At the r2SCAN level, AST-type silica (Fm-3m) shows a volume of 20.9 Å³/atom. When SiO2 (P3221) is measured, the volume is 12.56 Å³/atom (diffraction). According to r2SCAN+rVV10, PaCdKCl6 (P-31c) has a mean Bader basin volume (K) of 21.2 Å³, a mean Bader basin volume (Cd) of 24.6 Å³, a mean Bader basin volume (Pa) of 20.0 Å³ and a mean Bader basin volume (Cl) of 34.5 Å³.